First-principles data

According to SevenNet-l3i5 (machine-learned potential), lithium iron(III) pyrophosphate (LiFeP2O7) in P2_1, no. 4 (uniaxial strain ∥ [001]: -1%) (remark: not the ground state) has a V/N of 12.2 Å³ per atom. Experiment gives unstrained LiFeP2O7 (P21) a volume of 11.51 Å³/atom (diffraction). According to PBE+D3(BJ), ZrPtS2Se2 in C2/m, no. 12 ((100) in-plane biaxial strain of -0.5%) has a V/N of 20.8 Å³ per atom. According to SevenNet-l3i5 (machine-learned potential), orthorhombic zinc silicon nitride ((001) in-plane biaxial strain of +1%) has a V/N of 10.7 Å³ per atom. According to PET-MAD-S 1.6 (machine-learned potential), TiO2 in P3221 has a V/N of 19.7 Å³ per atom. Experimentally, TiO2 (P42/mnm) has a volume of 10.38 Å³/atom (diffraction). According to PET-OMat-S (machine-learned potential), CsVMo2O8 in P-3m1, no. 164 has a V/N of 20.1 Å³ per atom. When CsVMo2O8 (P-3m1) is measured, the volume is 18.45 Å³/atom (diffraction). At the MACE-MPA-0 (machine-learned potential) level, Hf3Ta2WN6 in P-6, no. 174 (uniaxial strain ∥ [1-100]: +1.2%) shows a V/N of 11.7 Å³ per atom. According to DFT (PBE), Ni2InSn in Fm-3m, no. 225 ((001) in-plane biaxial strain of +2%) has a V/N of 16.1 Å³ per atom. According to PET-OMAD-S+D3(BJ) (machine-learned potential), BiSbSe2Te in R3m, no. 160 (uniaxial strain ∥ [1-100]: +1%) has a V/N of 27.2 Å³ per atom. At the PET-OMat-S (machine-learned potential) level, SiSn in P63mc shows a V/N of 28.0 Å³ per atom. At the MACE-MPA-0 (machine-learned potential) level, BaSrHf2O6 in Fm-3m, no. 225 shows a V/N of 14.5 Å³ per atom. According to PET-OMAD-S (machine-learned potential), CuSnCd2Se4 in C2/m (at 12 GPa) has a V/N of 18.7 Å³ per atom. According to PET-MAD-S 1.6 (machine-learned potential), Ru2Ni in P4/nmm, no. 129 ((100) in-plane biaxial strain of -2%) has a V/N of 12.2 Å³ per atom. At the PET-OMat-S (machine-learned potential) level, Sc2GaN3 in P-3m1, no. 164 shows a V/N of 11.0 Å³ per atom. At the DFT (PBEsol) level, SrSnMoO6 in P312, no. 149 shows a V/N of 14.4 Å³ per atom. At the CHGNet 0.3.0+D3(BJ) (machine-learned potential) level, YAlN2 in R3m, no. 160 (under 1.5 GPa) shows a V/N of 14.0 Å³ per atom. According to rev-vdW-DF2, Tl2ClI in Amm2, no. 38 has a V/N of 35.5 Å³ per atom. At the rev-vdW-DF2 level, C15 MgZn2 in Fd-3m shows a V/N of 16.1 Å³ per atom. In experiments on MgZn2 (P63/mmc), the volume is 16.23 Å³/atom (diffraction). According to DFT (PBEsol), strontium stannate (SrSnO3) in Imma, no. 74 (under 2.5 GPa) has a V/N of 13.1 Å³ per atom. Measurements on SrSnO3 (Pnma) at ambient pressure find a volume of 13.13 Å³/atom (diffraction). At the PET-OMAD-S (machine-learned potential) level, TiMoC2 in P4/mmm, no. 123 shows a V/N of 10.0 Å³ per atom. According to DFT (PBEsol), Ga4N3As in P3m1 has a V/N of 13.7 Å³ per atom. According to DFT (r2SCAN), Ti3CoPd2Ge3 in Amm2, no. 38 (uniaxial strain ∥ [001]: +1%) has a V/N of 14.9 Å³ per atom. At the DFT (PBEsol) level, HfNbTi2Si4 in Pmmm, no. 47 (under 7.5 GPa) shows a V/N of 14.5 Å³ per atom. According to PET-OMat-S+D3(BJ) (machine-learned potential), Li2ZrSeO6 in R3 has a V/N of 10.0 Å³ per atom. At the DFT (PBE) level, molybdenum phosphide (MoP) in P6_3/mmc, no. 194 (initial structure: wurtzite) shows a V/N of 17.7 Å³ per atom. As measured, MoP (P-6m2) has a volume of 14.35 Å³/atom (diffraction).